Compound & Symmetry & System & Method & Remark & Result & experimental value \\
\hline
ScBi2SbTe6 & No. 160 & - & DFT-LDA & - & harmonic mean of the directional hole effective masses 0.118 m_0 & - \\
Tl3Mn2F7 & No. 139 & - & r2SCAN meta-GGA & - & magnetization M 0.00 μ_B/atom & - \\
HfMoTiN3 & Imm2 & on the lattice of HfZrTiN3 & DFT (PBE) & - & electronic density of states near the Fermi level (within about 0.2 eV) 0.446 states/eV per atom & - \\
nickel & No. 225 & - & SCAN & - & volume per atom 10.5 Å3/atom & volume = 10.94 Å³/atom (293 K, diffraction) \\
Heusler TiCo2Sn & Fm-3m & - & r2SCAN meta-GGA & - & ⟨v_F⟩ 4.506 10⁵ m/s; largest atomic spin magnetic moment 1.236 Bohr magnetons & ordered moment = 1.03 μB (for Co, Moment per Co) \\
MnB2O4 & No. 15 & - & r2SCAN meta-GGA & - & magnetization M 0.00 μ_B/atom & - \\
ordered CsCl0.5Br0.5 & No. 225 & - & HSE06@PBE & - & calculated smallest direct gap 6.197 eV & - \\
rhombohedral graphite (carbon) & - & input structure: variant 2 in space group R-3m & rev-vdW-DF2 & - & C44 5.12 GPa; total energy with respect to the R-3m structure (form 1) -5.50 meV atom⁻¹; Voigt-Reuss-Hill Poisson ratio ν_VRH 0.206 & C (diamond, Fd-3m): Poisson's ratio = 0.07 (CVD) \\
HfNb3O8 & No. 12 & - & DFT (PBE) & - & theoretical density 6.636 g/cm³; average nearest-neighbor distance 2.051 Å; a 9.809 Å; b lattice parameter 6.110 Å; c-axis lattice parameter 4.887 Å; β (conventional cell) 90.75 ° & - \\
ordered SrHf0.5Zr0.5O3 & No. 38 & - & MACE-MPA-0 (machine-learned potential) & - & lowest optical-branch frequency at the BZ center (negative for an imaginary mode) 18.76 1/cm & - \\
TiTaSi4 & No. 11 & ordered P21/m structure with 33% unlike-atom pairs & vdW-DF-C09 & doubtful: it includes the strain energy of another functional's geometry & ΔE relative to the P21/m ordered structure (67% unlike pairs) 0.327 meV atom⁻¹ & - \\
lanthanum orthoniobate & No. 88 & at 6 GPa & DFT (PBE) & - & (V − V_0)/V_0 -4.948 % & - \\
NbTiC & No. 156 & - & SevenNet-l3i5 (machine-learned potential) & - & B_0 131 GPa & - \\
Mo2S3Se & - & sheet, +1% biaxial strain in its plane & MS2 & doubtful & electron affinity (EA) 4.14 eV & - \\
NbTi & No. 221 & - & rVV10 & - & electronic density of states near the Fermi level (within about 0.2 eV) 2.110 states/eV per atom; ⟨v_F⟩ 3.645 10⁵ m/s & - \\
calcite-type chromium(III) borate & - & (0001)-layered antiferromagnetic order & PW91 & - & calculated smallest direct gap 1.747 eV & - \\
BaVN2O8 & No. 12 & - & PBE+U & - & formation energy from the elements -1.40 eV/atom & - \\
Er4NiAs & No. 124 & - & DFT (PBE) & - & a 6.843 Å; c-axis lattice parameter 6.142 Å & - \\
W3Cr5 & No. 35 & - & r2SCAN meta-GGA & - & volume per atom 13.2 Å3/atom & - \\
ψ-Au3In2 & - & - & DFT (PBE) & - & volume per atom 22.0 Å3/atom & - \\
WC-type molybdenum mononitride & - & under biaxial strain of -3% in the (10-10) plane, other dimensions fixed & DFT (PBEsol) & - & lowest optical-branch frequency at the BZ center (negative for an imaginary mode) 563.4 1/cm & - \\
ScCo4Al8 & No. 139 & -1.6% isotropic strain within the (110) plane & DFT (PBEsol) & - & a 8.341 Å; c-axis lattice parameter 4.948 Å; theoretical density 4.793 g/cm³; average nearest-neighbor distance 2.483 Å; distance from scandium to the closest atom in its first coordination shell 2.795 Å; d_max from Sc to its first coordination shell 3.232 Å & - \\
MoAg & No. 65 & +1.2% isotropic strain within the (010) plane & WC & - & calculated band gap 0.00 eV & - \\
iron digermanide & No. 69 & [100]–[001] shear strain: +4.5% & r2SCAN meta-GGA & - & calculated band gap 0.00 eV & unstrained FeGe2 (I4/mcm): band gap = 0 eV (metallic, no gap) \\
ordered ZrBr2.5Cl1.5 & No. 1 & under biaxial strain of +2.4% in the (010) plane, other dimensions fixed & PBE+D3(BJ) & doubtful & harmonic mean of the directional hole effective masses 1.888 m_0 & - \\
NbTi5C2N2 & C2 & - & vdW-DF2 & - & formation energy from the elements -1.11 eV/atom & - \\
ordered GaTe0.5Se0.5 & No. 160 & -0.5% isotropic strain within the (0001) plane & HSE06@PBE & doubtful: the step to a band edge, which was taken from another method's bands, may not hold here & calculated smallest direct gap 0.761 eV & GaTe0.5Se0.5 (alloy, monoclinic, C2/m): band gap = 1.8 eV (nanostructure, photoluminescence) \\
L10 NiCu & P4/mmm & - & DFT-LDA & doubtful & electronic density of states near the Fermi level (within about 0.2 eV) 1.238 states/eV per atom & - \\
cotunnite (lead dichloride) & - & +3% isotropic strain within the (001) plane & r2SCAN meta-GGA & - & volume per atom 27.5 Å3/atom & unstrained PbCl2 (Pnma): volume = 25.91 Å³/atom (diffraction) \\
hexagonal Ni2In & No. 194 & - & DFT-LDA & - & formation energy from the elements -0.04 eV/atom & - \\
HgInGaTe4 & No. 82 & - & DFT (PBE) & - & a 6.415 Å; c-axis lattice parameter 12.21 Å; theoretical density 5.921 g/cm³; average nearest-neighbor distance 2.730 Å; distance from gallium to the closest atom in its first coordination shell 2.676 Å; d_max from Ga to its first coordination shell 2.676 Å & - \\
ordered TiW0.5Mo0.5S4 & No. 156 & - & PBE+D3(BJ) & - & volume per atom 17.8 Å3/atom & - \\